Calculated properties

| Compound | Space group | Case | Method | Remark | Result | lab value |
|---|---|---|---|---|---|---|
| tetragonal AsO₈Sc₂V | #82 | +1% uniaxial strain along [001] | HSE06 | - | lattice parameter a 4.819 Å; c-axis length 10.79 Å; mass density 4.558 g/cm^3; average distance from each atom to its closest neighbor 1.789 Å; minimum first-shell distance around Sc 2.167 Å; longest Sc bond length in the first coordination shell 2.315 Å | - |
| hexagonal Na₂S₄TaV | #187 | - | HSE06 | - | lattice parameter a 3.317 Å; c-axis length 14.11 Å; mass density 5.017 g/cm^3; average distance from each atom to its closest neighbor 2.519 Å | - |
| Ag5SbS4 | C2/m | - | r2SCAN | - | lattice parameter a 16.05 Å; unit-cell parameter b 3.915 Å; c-axis length 6.585 Å; mass density 6.513 g/cm^3; average distance from each atom to its closest neighbor 2.567 Å; interaxial angle β in the conventional cell 103.5 ° | Ag5SbS4 (stephanite, Cmc21): density 6.25 g/cm³ (specific gravity of mineral) |
| Mo2N | I41/amd | - | r2SCAN | - | lattice parameter a 4.260 Å; c-axis length 7.937 Å; mass density 9.494 g/cm^3; average distance from each atom to its closest neighbor 2.092 Å; minimum first-shell distance around N 2.092 Å; longest N bond length in the first coordination shell 2.133 Å | a = 4.2, c = 8 Å (diffraction), density 9.3 g/cm³ (β, tetragonal) |
| tetragonal Fe₂NpSi₂ | #139 | +4.5% biaxial strain in the (001) plane | PBEsol | doubtful | lattice parameter a 4.082 Å; c-axis length 8.991 Å; mass density 8.974 g/cm^3; minimum first-shell distance around Si 2.294 Å; longest Si bond length in the first coordination shell 2.401 Å | unstrained Fe2NpSi2 (ThCr2Si2 type, I4/mmm): a = 3.87 Å |
| orthorhombic Fe₃Mn | #59 | - | PBEsol | - | lattice parameter a 3.855 Å; unit-cell parameter b 4.876 Å; c-axis length 4.216 Å; mass density 9.326 g/cm^3; average distance from each atom to its closest neighbor 2.385 Å | - |
| orthorhombic CoMo₅Ti₂ | #47 | - | PBEsol | - | lattice parameter a 3.112 Å; unit-cell parameter b 4.368 Å; c-axis length 8.634 Å; mass density 8.977 g/cm^3; average distance from each atom to its closest neighbor 2.617 Å; minimum first-shell distance around Co 2.590 Å | - |
| monoclinic LaSi₂Zn | #11 | -0.75% uniaxial strain along [100] | r2SCAN | - | lattice parameter a 4.409 Å; unit-cell parameter b 4.289 Å; c-axis length 8.713 Å; mass density 5.425 g/cm^3; average distance from each atom to its closest neighbor 2.620 Å; minimum first-shell distance around Zn 2.423 Å | - |
| monoclinic Br₄CrLi₂ | #12 | -0.8% biaxial strain in the (010) plane | HSE06 | - | lattice parameter a 7.885 Å; unit-cell parameter b 10.78 Å; c-axis length 3.937 Å; mass density 3.833 g/cm^3; average distance from each atom to its closest neighbor 2.596 Å; minimum first-shell distance around Li 2.699 Å | - |
| zircon-type CrLuO₄ | - | no spin | r2SCAN | - | lattice parameter a 7.020 Å; c-axis length 6.190 Å; mass density 6.336 g/cm^3; average distance from each atom to its closest neighbor 1.794 Å | CrLuO4 (I41/amd): a = 7.027, c = 6.2 Å (diffraction) |
| orthorhombic C₄H₁₀N₂O₄ | #56 | -1% biaxial strain in the (010) plane | r2SCAN+D3(BJ) | - | lattice parameter a 7.549 Å; unit-cell parameter b 8.598 Å; c-axis length 10.12 Å; mass density 1.518 g/cm^3; average distance from each atom to its closest neighbor 1.119 Å; minimum first-shell distance around O 1.247 Å | C4H10N2O4 (Pccn): a = 7.782, b = 8.642, c = 10.23 Å (293 K, diffraction, on the paper's own axes) |
| monoclinic Ag₂AuCu₄In₂ | #12 | - | r2SCAN | - | lattice parameter a 9.270 Å; unit-cell parameter b 3.632 Å; c-axis length 8.817 Å; mass density 10.57 g/cm^3; average distance from each atom to its closest neighbor 2.672 Å; interaxial angle β in the conventional cell 108.4 ° | - |
| orthorhombic Al₂CoGa | #63 | -2% biaxial strain in the (010) plane | r2SCAN | - | lattice parameter a 2.968 Å; unit-cell parameter b 9.308 Å; c-axis length 7.790 Å; mass density 5.636 g/cm^3; average distance from each atom to its closest neighbor 2.426 Å; minimum first-shell distance around Al 2.406 Å | - |
| monoclinic Ge₄NiPd₂Pt | #6 | - | r2SCAN | - | lattice parameter a 5.657 Å; unit-cell parameter b 3.593 Å; c-axis length 6.122 Å; mass density 10.11 g/cm^3; average distance from each atom to its closest neighbor 2.445 Å; interaxial angle β in the conventional cell 90.16 ° | - |
| monoclinic FeMn₃Pd₄ | #10 | +0.5% biaxial strain in the (001) plane | PBEsol | - | lattice parameter a 4.522 Å; unit-cell parameter b 2.858 Å; c-axis length 8.948 Å; mass density 9.486 g/cm^3; average distance from each atom to its closest neighbor 2.651 Å; minimum first-shell distance around Pd 2.638 Å | - |
| layered perovskite Ca₃O₇Ti₂ | - | +1.5% biaxial strain in the (001) plane | r2SCAN | - | lattice parameter a 19.75 Å; unit-cell parameter b 5.497 Å; c-axis length 5.375 Å; mass density 3.732 g/cm^3; average distance from each atom to its closest neighbor 2.051 Å; minimum first-shell distance around O 1.935 Å | Ca3O7Ti2 (Cmc21): a = 19.528 Å (single crystal, 300 K, synchrotron X-ray scattering, on the paper's own axes); unstrained Ca3O7Ti2 (Cmc21): density 3.75 g/cm³ (annealed at 1200 C) |